First-principles data

In₃AlSb₃As (space group #160) | DFT (PBE) (remark: without LO-TO splitting) | highest zone-center phonon frequency 287 cm-1
ε-FeSi (space group P213), -0.8% uniaxial strain along [111] | DFT (PBEsol) (remark: without LO-TO splitting) | highest zone-center phonon frequency 489 cm-1; vs lab value: unstrained FeSi (cubic B20, P213): highest zone-centre phonon 454 cm⁻¹ (single crystal, 4 K, far-infrared reflectivity)
InAlPSb (space group #156) | DFT (PBE) (remark: without LO-TO splitting) | highest zone-center phonon frequency 391 cm-1
InGaS₂ (space group #186) | r²SCAN+rVV10 (remark: without LO-TO splitting) | highest zone-center phonon frequency 331 cm-1